Computed values

CuCoB2O5 in P-1; r2SCAN+U; mean atomic volume 10 Å³ per atom
tetragonal beta-Bi2O3; DFT (r2SCAN); mean atomic volume 17 Å³ per atom; vs lab value: volume = 16.91 Å³/atom (diffraction)
AlPO4 in R3c; DFT (r2SCAN); mean atomic volume 12 Å³ per atom; vs lab value: AlPO4 (P3121): volume = 12.89 Å³/atom (diffraction)
MgCo2O3 in P-3m1; r2SCAN+U; mean atomic volume 10 Å³ per atom
CoNi in P-3m1; DFT (r2SCAN); mean atomic volume 11 Å³ per atom
Cs2InBi in I41cd; r2SCAN+rVV10; mean atomic volume 46 Å³ per atom
BaZrSnO5 in P4/nmm; DFT (r2SCAN); mean atomic volume 26 Å³ per atom
AgAlZrS4 in Imma; DFT (r2SCAN); mean atomic volume 21 Å³ per atom
TiNbN2 in R-3m; DFT (r2SCAN); mean atomic volume 10 Å³ per atom
Y2BiNiO6 in P1; r2SCAN+U+rVV10; mean atomic volume 14 Å³ per atom
Cu3ZrO5 in P21/c; DFT (r2SCAN); mean atomic volume 11 Å³ per atom
In2SbTe5 in P1; r2SCAN+rVV10; mean atomic volume 35 Å³ per atom
ScNbO3 in Pca21; r2SCAN+rVV10; mean atomic volume 11 Å³ per atom
MnFe2IrO6 in Ibca; hybrid DFT (HSE06); mean atomic volume 11 Å³ per atom
CoInTeO5 in P-1; r2SCAN+U+rVV10; mean atomic volume 12 Å³ per atom
Sn2NbSiS6 in C2; r2SCAN+rVV10; mean atomic volume 23 Å³ per atom
YMoSe3 in P-1; r2SCAN+rVV10; mean atomic volume 24 Å³ per atom
BeSi(AsO4)2 in P-4; DFT (r2SCAN); mean atomic volume 14 Å³ per atom
ZnFeOCl3 in Pmmn; r2SCAN+U+rVV10; mean atomic volume 20 Å³ per atom
Sc2Au4ZnAl in P-3m1; DFT (r2SCAN); mean atomic volume 18 Å³ per atom
LaMgCo2 in Pmma; DFT (r2SCAN); mean atomic volume 20 Å³ per atom
ZnGaSi2P4 in P21/m; r2SCAN+rVV10; mean atomic volume 20 Å³ per atom
Si2CO2 in P1; r2SCAN+rVV10; mean atomic volume 13 Å³ per atom
Cu3VO3 in P-3; r2SCAN+U; mean atomic volume 11 Å³ per atom
BiNbO4 in R3; SCAN; mean atomic volume 20 Å³ per atom; vs lab value: BiNbO4 (P-1): volume = 13.55 Å³/atom (diffraction)
ZnPtO2 in Pc; DFT (r2SCAN); mean atomic volume 12 Å³ per atom
Ca5SiAs2 in Pnma, no spin; DFT (r2SCAN); mean atomic volume 27 Å³ per atom
Sc4Se5 in C2/m; r2SCAN+rVV10; mean atomic volume 22 Å³ per atom
LuCr2Ga4 in I4/mmm; DFT (r2SCAN); mean atomic volume 16 Å³ per atom
Tb3Cr3Te4 in R-3m; DFT (r2SCAN); mean atomic volume 24 Å³ per atom
YHf3N5 in R3; DFT (r2SCAN); mean atomic volume 12 Å³ per atom
Ag2TeO2 in P21/m; r2SCAN+rVV10; mean atomic volume 19 Å³ per atom